First-principles data

| compound | symmetry | case | functional | result | measured |
|---|---|---|---|---|---|
| Sn$_2$Pt$_2$S$_6$TeSe | Cm | - | DFT (PBEsol) | theoretical smallest direct gap 1.030 eV | - |
| AgZn$_2$InO$_4$ | I$\bar{4}$2m | uniaxial [110] strain of -1% | hybrid DFT (HSE06) | theoretical smallest direct gap 1.190 eV; energy relative to the unstrained cell 0.370 meV/atom; uniaxial stress, positive in tension -0.849 GPa | - |
| Al3P2As | Pmn21 | - | hybrid DFT (HSE06) | theoretical smallest direct gap 1.986 eV | - |
| Al$_6$PAs$_3$Sb$_2$ | P3m1 | fixed Ga$_6$PAs$_3$Sb$_2$ cell | DFT (PBEsol) | theoretical smallest direct gap 0.463 eV | - |
| brookite TiO2 | Pbca | - | HSE12 | theoretical smallest direct gap 4.380 eV | band gap 3.2 eV (brookite, direct) |
| LuScAu$_2$O$_6$ | P2/m | - | DFT (PBEsol) | theoretical smallest direct gap 0.655 eV | - |
| Sr$_2$AlBiO$_6$ | I4/m | - | HLE16 | theoretical smallest direct gap 0.900 eV | - |
| YTlGeCl$_6$ | P312 | fixed YTlGeBr$_6$ cell | hybrid DFT (HSE06) | theoretical smallest direct gap 4.824 eV | - |
| Cs$_3$KLi$_4$O$_4$ | P1 | - | evGW@r2SCAN | theoretical smallest direct gap 3.818 eV | - |
| RbGaSbH | P3m1 | - | HLE17 | theoretical smallest direct gap 0.861 eV | - |
| ZrSe$_2$I$_2$ | C2/m | (001) in-plane biaxial strain of +2% | GW (G₀W₀@r2SCAN) | theoretical smallest direct gap 2.365 eV | - |
| LiSr$_2$AgSb$_2$ | P$\bar{6}$m2 | - | HSEsol | theoretical smallest direct gap 1.184 eV | - |
| N$_2$SeS$_2$O$_2$ | C2/c | - | rVV10 | theoretical smallest direct gap 1.401 eV | - |
| Rb$_2$PdS$_2$ | Immm | - | hybrid DFT (HSE06) | theoretical smallest direct gap 2.811 eV | - |
| Cs$_3$Bi$_2$Br$_9$ | P$\bar{3}$m1 | (0001) in-plane biaxial strain of -1.5% | rev-vdW-DF2 | theoretical smallest direct gap 2.445 eV | unstrained Cs3Bi2Br9 (trigonal layered perovskite derivative, P-3m1): optical gap 2.6 eV (powder, UV-vis diffuse reflectance) |
| Ba4As2HBr | R-3m | - | DFT (r2SCAN) | theoretical smallest direct gap 1.544 eV | - |
| ordered Mg$_{0.5}$Hg$_{0.5}$O | R$\bar{3}$m | - | TM | theoretical smallest direct gap 2.417 eV | - |
| CsNaNb2O6 | Pm | - | DFT-LDA | theoretical smallest direct gap 2.595 eV | - |
| CdZn$_4$S$_3$Te$_2$ | R3m | (11$\bar{2}$0)-plane biaxial strain: +1.5%, cell clamped out of plane | DFT (r2SCAN) | theoretical smallest direct gap 0.697 eV | - |
| Cs2LiInF6 | P-3m1 | +2.25% shear strain between [11-20] and [0001] | hybrid DFT (HSE06) | theoretical smallest direct gap 7.718 eV; energy relative to the unstrained cell 0.096 meV/atom; shear stress 0.071 GPa | - |
| Ca$_3$SeTe$_2$ | Immm | - | DFT-LDA | theoretical smallest direct gap 1.936 eV | - |
| Rb3CrO3F3 | R3 | - | HISS | theoretical smallest direct gap 4.956 eV; shear modulus (Hill average) 11.91 GPa; Young's modulus (Hill average) 31.71 GPa; elastic constant C11 49.10 GPa; elastic constant C12 26.41 GPa; elastic constant C13 21.98 GPa | - |
| VCoSi | F$\bar{4}$3m | (001)-plane biaxial strain: +2.4%, cell clamped out of plane | DD-RSH-CAM | theoretical smallest direct gap 1.356 eV | - |
| Ga$_4$AlSb$_4$As | I$\bar{4}$m2 | - | AM05 | theoretical smallest direct gap 0.166 eV | - |
| AsS$_2$ | C2 | - | HSE06+D3(BJ) | theoretical smallest direct gap 2.748 eV | - |
| ordered InP$_{0.5}$As$_{0.5}$ | R3m | (0001) in-plane biaxial strain of +3% | SCAN0 | theoretical smallest direct gap 1.004 eV | - |
| Mg7Se3Te4 | R3m | - | hybrid DFT (HSE06) | theoretical smallest direct gap 2.598 eV; hole mass (harmonic mean over directions) 0.570 m_e | - |
| In$_2$GaAlP$_4$ | R3m | fixed In$_2$GaAlAs$_4$ cell | evGW0@PBEsol | theoretical smallest direct gap 1.193 eV | - |
| Sr2Y2O5 | C2/m | on the lattice of Sr2Sc2O5 | hybrid DFT (HSE06) | theoretical smallest direct gap 4.695 eV | - |
| GaNbO$_4$ | C2/m | (001) in-plane biaxial strain of +1.5% | r2SCAN+D3(BJ)-ATM | theoretical smallest direct gap 4.218 eV | - |
| La$_2$SrSnO$_6$ | R$\bar{3}$ | - | DFT-LDA | theoretical smallest direct gap 4.350 eV | - |
| perovskite BaSnO$_3$ | - | - | PBE0 | theoretical smallest direct gap 3.254 eV | smallest direct gap 3.57 eV (cubic perovskite, single crystal, 300 K, STEM-EELS) |